Simulation summary

1. SnCO4 (space group I-4), (100) surface, 7.3 Å thick: HSE06@PBE calculated electronic band gap 4.2 eV
2. IrPd2NiGe2 (space group P21/m): DFT-PBE (remark: without LO-TO splitting) highest optical phonon frequency at Γ 272 1/cm
3. cadmium selenide, (110)-oriented slab, approx. thickness 9 Å, Te instead of the outermost Se: WC ionization potential (IP) 5.2 eV
4. Cu4BiAsP2S4 (space group Pm): PET-MAD-S 1.6 (machine-learned potential) enthalpy of formation -0.2 eV/atom
5. RbCd4As3 (space group R-3m): DFT-r2SCAN (remark: doubtful) electronic density of states near the Fermi level (within about 0.2 eV) 0.020 states/eV per atom
6. Hf2ZrS5Se (space group P3m1), vanadium dopant on a Hf site (next to 3 S and 3 Se), 12.5% V substitution: r2SCAN+D3(BJ) lattice constant a 3.635 Å, unit-cell edge length c 17.72 Å, average distance from the impurity site to the 6 nearest atoms 2.506 Å, relative variation of the volume per atom -1.322 %
7. Mg5Pb (space group R32): PBE+D3(BJ) (remark: doubtful) electronic density of states near the Fermi level (within about 0.4 eV) 0.473 states/eV per atom
8. TlSe-type TlInTe2 (space group I4/mcm): PW91 (remark: doubtful: it includes the strain energy of another functional's geometry) enthalpy of formation -0.3 eV/atom
9. Ga8Te2Se3S3 (space group P3m1): PBE+D3(BJ) enthalpy of formation -0.5 eV/atom
10. CaLaCu4Ge4 (space group C2/m): PET-OMAD-S (machine-learned potential) bulk modulus B 88 GPa
11. LiAgF2 (space group P4/mmm): DFT-PBEsol cell volume per atom 11 Å3/atom
12. MnNiAlSi (space group F-43m), (110) surface, 8.0 Å thick: DFT-PBEsol total magnetic moment per atom 0.4 Bohr magnetons per atom
13. Mo2STe3 (space group P3m1), neutral H interstitial, 24-atom host supercell, chemical potentials taken from the elemental phases: DFT (LDA) (remark: doubtful: it includes the strain energy of another functional's geometry) E_form 0.2 eV
14. monoclinic niobium ditelluride, (010) surface, 5.5 Å thick: DFT-PBEsol surface energy σ 0.7 J m⁻²
15. Mg5Zn3S6SeTe (space group Cm): DFT-PBE orientationally averaged effective hole mass (harmonic average) 0.501 m_e
16. 1T-hafnium disulphide (space group P-3m1), nanosheet, 1L: rev-vdW-DF2 electron affinity (EA) 5.3 eV
17. NbWS3Te (space group P3m1), Se dopant on a S site (site 1 of 3), substituted fraction x = 1/12: DFT (LDA) (remark: doubtful: it includes the strain energy of another functional's geometry) substitutional energy 0.6 eV
18. Cs2SnBr3Cl3 (space group Fmm2): GW (G0W0 from PBE) calculated electronic band gap 3.9 eV
19. TaWS4 (space group P-6m2): DFT (LDA) electronic density of states near the Fermi level (within about 0.4 eV) 0.344 states/eV per atom
20. Ba4Hf3ZrS12 (space group P-1): rev-vdW-DF2 (remark: doubtful) orientationally averaged effective hole mass (harmonic average) 3.437 m_e
21. Y2GeI2 (space group R-3m), nanosheet, 3-layer slab: MACE-MPA-0+D3(BJ) (machine-learned potential) energy of cleavage 0.3 J m⁻²
22. CoNi3Si8 (space group C2/m), neutral Ni vacancy (site 1 of 2), 36-atom cell, from the pure elements: PET-OMat-S (machine-learned potential) E_form 2.5 eV
23. BaSrTi2O6 (space group Pm), Fe substituting for Ti, 1 in 8: DFT-r2SCAN (remark: doubtful: it includes the strain energy of another functional's geometry) substitutional energy 6.7 eV
24. Cu2NiSnSe4 (space group I-4): DFT-PBEsol lattice constant a 5.541 Å, unit-cell edge length c 11.19 Å [observed: a = 5.665, c = 11.34 Å (powder X-ray diffraction)]
25. HZO (space group Pmmn), (010) surface, 3.6 Å thick: HSE06@PBE ionization potential (IP) 7.3 eV
26. TiNbO4, (100) film, about 10 Å thick ({110} on the underlying tetragonal axes): DFT-r2SCAN electronic density of states near the Fermi level (within about 0.2 eV) 0.376 states/eV per atom
27. ZrTi2VSi4 (space group Pmmm): DFT-PBE cell volume per atom 15 Å3/atom
28. Hf2NbN3 (space group Immm), (001) surface, 4.7 Å film: DFT-PBE work function Φ 3.2 eV
29. Sn3SeTe2 (space group P-3m1), (10-10) surface, 15.1 Å thick: DFT-PBEsol surface energy σ 0.4 J m⁻²
30. face-centered cubic gold, (111) surface, 9.4 Å thick: r2SCAN+D3(BJ) electronic density of states near the Fermi level (within about 0.2 eV) 0.287 states/eV per atom
31. PtPdSi2 (space group P21/m): SevenNet-l3i5 (machine-learned potential) enthalpy of formation -0.6 eV/atom
32. In2PBr (space group Pmn21), nanosheet, 2-layer slab: HSE06@PBE (remark: doubtful: the k-points may have missed a band edge, or a crossing of bands) calculated electronic band gap 0.7 eV